First-principles data

We ran r2SCAN+rVV10 on MnTa2S6 (P-1, #2) and found that its bulk over shear modulus is 1.95, its longitudinal sound speed is 3.29 km/s, its transverse sound speed is 1.81 km/s, its mean sound speed is 2.02 km/s, its Debye temperature is 217 K and its minimum lattice thermal conductivity is 0.50 W/(m K).

We ran DFT (r2SCAN) on CaZnGe (Pnma, #62) and found that its interband ε2 (3 eV) is 21 and its interband ε2 (5 eV) is 5.6.

When Mg5Ti13O30 (Cm, #8) is calculated with r2SCAN+U, the volume is 11.5 Å³/atom.

When RhIrB (Fdd2) is calculated with DFT (r2SCAN), the sizes of spin moments (with spin-orbit coupling, Rh) is 0.08 μB and the net spin moment (with spin-orbit coupling) is 0.12 μB per formula unit.

We ran r2SCAN+U on Cu2Ti3Sb(PO4)6 (R3, #146) and found that its mean Bader basin volume (Cu) is 14.6 Å³, its mean Bader basin volume (Ti) is 7.1 Å³, its mean Bader basin volume (Sb) is 8.6 Å³, its mean Bader basin volume (P) is 2.8 Å³ and its mean Bader basin volume (O) is 15.5 Å³.

We ran DFT (r2SCAN) on Zr6AlS2 (Pnnm, #58) and found that its plasma frequency is 2.37 eV, its rms Fermi velocity is 2.87 ×10⁵ m/s, its resistivity times mean free path is 26.5 ×10⁻¹⁶ Ω m², its lowest plasma frequency is 1.40 eV, its highest plasma frequency is 3.57 eV and its resistivity times mean free path along best axis is 12.0 ×10⁻¹⁶ Ω m².

We ran DFT (r2SCAN) on VWIr6 (P4/mmm, #123) and found that its colour CIELAB (L*) is 84, its colour CIELAB (a*) is 1, its colour CIELAB (b*) is -1 and its colour CIELAB (C*) is 2.

We ran r2SCAN+rVV10 on AgHgSI (P212121) and found that its shear modulus is 7.0 GPa, its Young's modulus is 19.5 GPa, its Poisson ratio is 0.38, its density is 6.73 g/cm³, its hydrostatic bulk modulus is 26.9 GPa and its universal anisotropy index is 1.2. As measured, AgHgSI (high-temperature orthorhombic) has a density of 6.7 g/cm³ (X-ray density).

When CsRhPbH6 (P3m1, #156) is calculated with r2SCAN+SOC, the valence spin splitting is 61 meV, the conduction spin splitting is 33 meV and the conduction spin splitting coefficient α is 0.41 eV Å.

When CeScS3 (Pnma) is calculated with DFT (r2SCAN), the largest spin moment within a sphere is 0.97 μB and the best other order less best altermagnet is -0.1 meV per magnetic atom.

We ran DFT (r2SCAN) on La3AuSnS7 (P6_3, #173) and found that its energy above hull is 0.0 meV/atom, its cohesive energy is 5.01 eV/atom, its density is 5.51 g/cm³ and its formation energy with spin-orbit coupling is -1.744 eV/atom.

When RbPd2Se3 (P-3m1, #164) is calculated with hybrid DFT (HSE06), the calculated least direct gap is 1.35 eV and the calculated band gap with spin-orbit coupling is 1.26 eV.

We ran r2SCAN+SOC on Al5C3N (P63mc) and found that its r2SCAN gap with the coupling is 1.15 eV. As measured, Al5C3N (alloy, P63/mmc) has a band gap of 2.2 eV.

We ran r2SCAN+rVV10 on C12H12Br4CuN2 (P-1) and found that its elastic constant (C45) is -2.3 GPa, its elastic constant (C46) is 1.1 GPa and its elastic constant (C56) is 2.4 GPa.

When RbLiSnSe3 (P2_1/m, #11) is calculated with r2SCAN+rVV10, the volume is 27.2 Å³/atom.

When Zn5Ga2 (Ibam) is calculated with DFT (r2SCAN), the absorption of a small sphere in water (400 to 700 nm) is 4.9 μm²/μm³ and the absorption of a small sphere in water (700 to 1350 nm) is 1.3 μm²/μm³.